Q: What does r²SCAN give for potassium tetrafluoroferrate(III) (space group R3m)?
A: The magnetic moment is 0.28 Bohr magnetons per atom.

Q: What does r2SCAN+rVV10 give for CaHSI (space group P63mc)?
A: The magnetic moment is 0.00 Bohr magnetons per atom.

Q: What does r²SCAN give for Ti3SnB4 (space group R-3m)?
A: The magnetic moment is 0.00 Bohr magnetons per atom.

Q: What does r²SCAN give for Li2CuBr4 (space group C2/m)?
A: The magnetic moment is 0.00 Bohr magnetons per atom.

Q: What does r²SCAN give for GdRhIn2 (space group Cmcm)?
A: The magnetic moment is 1.85 Bohr magnetons per atom.

Q: What does r²SCAN give for BiMn7O12 (space group Im-3)?
A: The magnetic moment is 1.40 Bohr magnetons per atom.

Task: estimate the r2SCAN+rVV10 result for Rb2MgSnS4 (space group C2).
Answer: magnetic moment 0.00 Bohr magnetons per atom

Q: What does HSEsol give for TlSrI3 (space group Cmcm)?
A: The magnetic moment is 0.00 Bohr magnetons per atom.

Q: What does r²SCAN give for Ti5O8 (space group F-43m) (remark: the magnetic order is undecided)?
A: The magnetic moment is 0.23 Bohr magnetons per atom.

Q: What does r²SCAN give for Na2Rh9Tl2Pb6 (space group P6/mmm)?
A: The magnetic moment is 0.00 Bohr magnetons per atom.

Task: estimate the GGA-PBE result for KSiF5 (space group P42nm).
Answer: magnetic moment 0.00 Bohr magnetons per atom

Task: estimate the r2SCAN+rVV10 result for BaNiS2 (space group Cmcm).
Answer: magnetic moment 0.00 Bohr magnetons per atom

Task: estimate the r²SCAN result for Ac2BiO3Br3 (space group C2/m).
Answer: magnetic moment 0.00 Bohr magnetons per atom

Q: What does r²SCAN give for tetralithium orthosilicate (space group P-421c)?
A: The magnetic moment is 0.00 Bohr magnetons per atom.

Q: What does r²SCAN give for Nb2CoRhB2 (space group P21/m)?
A: The magnetic moment is 0.00 Bohr magnetons per atom.

Q: What does GGA-PBE give for CeBC3 (space group Pbam)?
A: The magnetic moment is 0.11 Bohr magnetons per atom.

Q: What does r²SCAN give for Na2UO4 (space group Cmmm)?
A: The magnetic moment is 0.00 Bohr magnetons per atom.

Q: What does r2SCAN+U+rVV10 give for Fe3(HPO4)2(OH)5·2H2O (space group Cm) (remark: the magnetic order is undecided)?
A: The magnetic moment is 0.16 Bohr magnetons per atom.

Task: estimate the r²SCAN result for AcPt2 (space group I41/amd).
Answer: magnetic moment 0.00 Bohr magnetons per atom

Task: estimate the r2SCAN+rVV10 result for LaMgSnI (space group P-3m1).
Answer: magnetic moment 0.00 Bohr magnetons per atom

Task: estimate the r²SCAN result for TiVFeSb (space group F-43m).
Answer: magnetic moment 0.94 Bohr magnetons per atom

Task: estimate the GGA-PBE result for Lu5Ni13 (space group R-3m).
Answer: magnetic moment 0.06 Bohr magnetons per atom

In the lab, MnNiSb (F-43m) shows a saturation moment per atom of 1.283 μB.
Q: What does r²SCAN give for half-Heusler MnNiSb (space group F-43m)?
A: The magnetic moment is 1.35 Bohr magnetons per atom.

Q: What does r²SCAN give for NaLaS4 (space group P4/nbm)?
A: The magnetic moment is 0.00 Bohr magnetons per atom.